Simulation summary

Compound	Symmetry	Case	observed	Functional	Remark	Highest phonon wavenumber at q = 0 (without LO–TO splitting) [1/cm]
elpasolite AlNaK₂F₆	-	-0.75% (111) biaxial strain	unstrained AlNaK2F6 (Fm-3m): highest zone-centre phonon 590 cm⁻¹ (infrared band)	DFT (PBEsol)	without LO-TO splitting	580
Ru₂PbCaO₆	I4̄2m	-	-	SevenNet-l3i5 (machine-learned potential)	without LO-TO splitting	564